With r²SCAN, we obtain for As2 Nd1 Pd4 (P4₂/mnm) an average volume per atom of 17.5 Å^3/atom. Calculations on CsHoZnSe3 (Cmcm) with HSE yield an average volume per atom of 30.6 Å^3/atom. Measurements on it find a volume of 29.64 Å³/atom (153 K, diffraction). Calculations on Zn2C (Pn-3m) (no spin) with r²SCAN yield an average volume per atom of 14.7 Å^3/atom. Calculations on zircon-type LuPO4 (I41/amd) with r²SCAN+rVV10 yield an average volume per atom of 11.3 Å^3/atom. As measured, LuPO4 (I41/amd) has a volume of 11.40 Å³/atom (diffraction). Calculations on Ga1 Ge1 Li1 (P6₃mc) with r²SCAN yield an average volume per atom of 17.1 Å^3/atom. Measurements on Ga1 Ge1 Li1 (P63mc) find a volume of 17.07 Å³/atom (diffraction). Calculations on Au2 Ca3 Cd3 (P6̄2m) with r²SCAN yield an average volume per atom of 25.2 Å^3/atom. Calculations on Cd3 Er1 (Cmcm) with r²SCAN yield an average volume per atom of 22.8 Å^3/atom. Calculations on Y2CoGe4 (Amm2) with r²SCAN yield an average volume per atom of 19.2 Å^3/atom. Calculations on Fe3 Sc2 Si1 (P6₃/mmc) with r²SCAN yield an average volume per atom of 14.5 Å^3/atom. Calculations on C54 P1 Ti26 Zr27 (P1̄) (nonmagnetic calculation) with r²SCAN yield an average volume per atom of 11.6 Å^3/atom. Calculations on Cu2CdSnTe4 (I-42m) with r²SCAN+rVV10 yield an average volume per atom of 29.7 Å^3/atom. With r²SCAN, we obtain for Ge2 In1 Pd7 (I4/mmm) an average volume per atom of 16.2 Å^3/atom. With r²SCAN+rVV10, we obtain for GeTe2 (I-42d) an average volume per atom of 33.8 Å^3/atom. With r²SCAN, we obtain for Al1 Pd1 Pr1 (P6̄2m) an average volume per atom of 21.4 Å^3/atom. With r²SCAN, we obtain for Be4 Nb1 Ti1 (F4̄3m) an average volume per atom of 11.3 Å^3/atom. With r²SCAN, we obtain for Cu2 Ge1 Mg1 Se4 (I4̄2m) an average volume per atom of 22.6 Å^3/atom. Calculations on Ge1 Mn4 (I4/m) with r²SCAN yield an average volume per atom of 14.2 Å^3/atom. Calculations on SrCd11Zn4Se16 (I-42m) with r²SCAN+rVV10 yield an average volume per atom of 27.4 Å^3/atom. Calculations on hexagonal antiperovskite Ba₃SbN (P6₃/mmc) with r²SCAN yield an average volume per atom of 33.4 Å^3/atom. Calculations on Hf4 N1 O1 (P2₁/c) with r²SCAN yield an average volume per atom of 15.3 Å^3/atom. With r²SCAN+rVV10, we obtain for I4 La1 Rb1 (C2/c) an average volume per atom of 59.3 Å^3/atom. With r²SCAN, we obtain for Be15 Fe1 S16 (I4̄3m) an average volume per atom of 14.8 Å^3/atom. Calculations on Ba5 O96 Sn1 Ta36 (C2) with r²SCAN yield an average volume per atom of 13.1 Å^3/atom. Calculations on Cr1 F48 In8 P7 (P1) with r²SCAN yield an average volume per atom of 14.9 Å^3/atom. With r²SCAN, we obtain for Nb3SiC (Cmcm) an average volume per atom of 14.4 Å^3/atom. Calculations on Cu8 Ir1 O40 Ti15 (P1) with HSE yield an average volume per atom of 10.6 Å^3/atom. Calculations on η-W₄Ni₂C with r²SCAN yield an average volume per atom of 12.7 Å^3/atom. With r²SCAN, we obtain for 6H-BaTcO₃ (P6₃/mmc) an average volume per atom of 13.6 Å^3/atom. With r²SCAN, we obtain for Pb1 Si7 (P4̄3m) an average volume per atom of 22.1 Å^3/atom. With HSEsol, we obtain for Ca1 O6 Si1 Te1 (P312) an average volume per atom of 11.6 Å^3/atom. Calculations on Sr2AgZn (Amm2) with r²SCAN yield an average volume per atom of 31.6 Å^3/atom. Calculations on Al1 B1 Cu2 S4 (I4̄) with r²SCAN yield an average volume per atom of 16.1 Å^3/atom.